formula & space group & functional & result & lab value \\
\hline
AlGa$_3$ & Cmmm & r2SCAN & ε$_2$^inter(0.5 eV) 220; ε$_2$^inter(0.75 eV) 149; ε$_2$^inter(1 eV) 88; ε$_2$^inter(1.25 eV) 48; ε$_2$^inter(1.5 eV) 29; ε$_2$^inter(2 eV) 12 & - \\
Pb$_2$O$_3$ & R$\bar{3}$c & r2SCAN & Pb–O nearest-neighbor distance 2.17 Å & - \\
RhCo$_2$Si$_2$ & P4/mbm & r2SCAN & C$_{abs}$/V of a small sphere in water (400–700 nm) 16 μm²/μm³; C$_{abs}$/V of a small sphere in water (700–1350 nm) 8.0 μm²/μm³ & - \\
C$_2$H$_7$O$_8$P$_2$Yb & P$\bar{1}$ & r2SCAN+rVV10 & V/N 10 Å3/atom & volume 10.39 Å³/atom (173 K, diffraction) \\
PdCoZr$_4$ & P4/mcc & r2SCAN & shear modulus G 20.7 GPa; Young modulus 58.9 GPa; Poisson's ratio (μ) 0.42; ρ 7.64 g cm⁻³; inverse volume compressibility 125 GPa; universal elastic anisotropy index 2.4 & - \\
KCaCdBr5 & C2/c & r2SCAN+rVV10 & Cd–Br nearest-neighbor distance 2.59 Å; Ca–Br nearest-neighbor distance 2.79 Å; K–Br nearest-neighbor distance 3.24 Å & - \\
KMnScTe3 & Cmcm & r2SCAN+rVV10 shifted to the HSE06 gap & theoretical absorption edge offset above E$_g$ 0.19 eV; photon energy at which the direct absorption coefficient reaches 10 μm⁻¹ 2.27 eV; direct contribution to the absorption coefficient at 589 nm 2.9 per μm; ideal solar cell efficiency for a 0.5 μm thick absorber with direct absorption only 19.7 % & - \\
Cu$_2$OSe & Cmcm & r2SCAN & K$_0$ 97 GPa & - \\